Computed values

Crystal	Symmetry	Case	Method	Remark	Result	expt.
indium(III) phosphide (InP)	-	-	HSE06	-	calculated width of the largest electronic gap close to EF 1.360 eV; calculated energy separation between the highest filled and lowest empty states 1.360 eV	band gap = 1.35 eV (cubic (-43m))
magnesium metasilicate (MgSiO3)	Imm2, #44	Al-for-Si substitution (site 1 of 2), 16.7% Al	PBE	-	calculated width of the largest electronic gap close to EF 4.379 eV; calculated energy separation between the highest filled and lowest empty states 0.000 eV	undoped MgSiO3 (enstatite, Pbca): band gap = 8.8 eV (300 K, normal-incidence specular reflectance)
MgZn3O4	P3m1, #156	-	BLYP+D3	-	calculated width of the largest electronic gap close to EF 1.280 eV; calculated energy separation between the highest filled and lowest empty states 1.280 eV	Mg0.25Zn0.75O (alloy, wurtzite, P63mc): band gap = 3.8 eV (film, 300 K, optical absorption)
marcasite FeS2	Pnnm	-	LDA	-	calculated width of the largest electronic gap close to EF 0.823 eV; calculated energy separation between the highest filled and lowest empty states 0.823 eV	-
Ge2SiN4	P21/m	S substituting for N (site 1 of 4), 1 in 16	r2SCAN+D3(BJ)	-	calculated width of the largest electronic gap close to EF 2.197 eV; calculated energy separation between the highest filled and lowest empty states 0.000 eV	-
Cd5Se2Te3	Cm	-	PBEsol	-	calculated width of the largest electronic gap close to EF 0.449 eV; calculated energy separation between the highest filled and lowest empty states 0.449 eV	CdSe0.4Te0.6 (alloy): band gap = 1.32 eV (minimum of gap versus composition)
HfTiGe2O8	Immm, #71	neutral vacancy on the O sublattice (next to 1 Ge, 1 Hf and 1 Ti), 36-atom cell	PBE	-	calculated width of the largest electronic gap close to EF 1.293 eV; calculated energy separation between the highest filled and lowest empty states 1.293 eV	-
Sr2CaO3	P-3m1	under -2.4% of biaxial strain in the (0001) plane ({111} on the underlying cubic axes)	PBE0	-	calculated width of the largest electronic gap close to EF 5.551 eV; calculated energy separation between the highest filled and lowest empty states 5.551 eV	-
Cd2ZnHgSSe3	Pm, #6	Sb-for-Se substitution (next to 1 Cd, 2 Hg and 1 Zn), 1 in 12	r2SCAN	-	calculated width of the largest electronic gap close to EF 0.420 eV; calculated energy separation between the highest filled and lowest empty states 0.000 eV	-
Ga8Te2Se5S	Pm	neutral Se vacancy (site 2 of 5), 32-atom cell	HSE06@PBE	-	calculated width of the largest electronic gap close to EF 0.623 eV; calculated energy separation between the highest filled and lowest empty states 0.623 eV	-
Hf3SnO8	Immm	-	vdW-DF-cx	-	calculated width of the largest electronic gap close to EF 2.329 eV; calculated energy separation between the highest filled and lowest empty states 2.329 eV	-
Y2TeO6	R-3	-	r2SCANh	-	calculated width of the largest electronic gap close to EF 4.534 eV; calculated energy separation between the highest filled and lowest empty states 4.534 eV	-
Ti3MnO8	P6_3mc, #186	Ta-for-Ti substitution, 1 in 6	B3LYP	doubtful	calculated width of the largest electronic gap close to EF 2.868 eV	-
Cd2HgSTe2	P3m1	-	HSE06	-	calculated width of the largest electronic gap close to EF 0.612 eV; calculated energy separation between the highest filled and lowest empty states 0.612 eV	-
SnSi2C3	I-4m2, #119	-	HSE06	-	calculated width of the largest electronic gap close to EF 1.940 eV; calculated energy separation between the highest filled and lowest empty states 1.940 eV	-
monoclinic KO3Cl	P2_1/m, #11	neutral vacancy on the Cl sublattice, 40-atom cell	PBEsol+D3	-	calculated width of the largest electronic gap close to EF 2.578 eV; calculated energy separation between the highest filled and lowest empty states 1.148 eV	undoped KO3Cl (P21/m): band gap = 8.0 eV (reflection and photoemission yield spectra)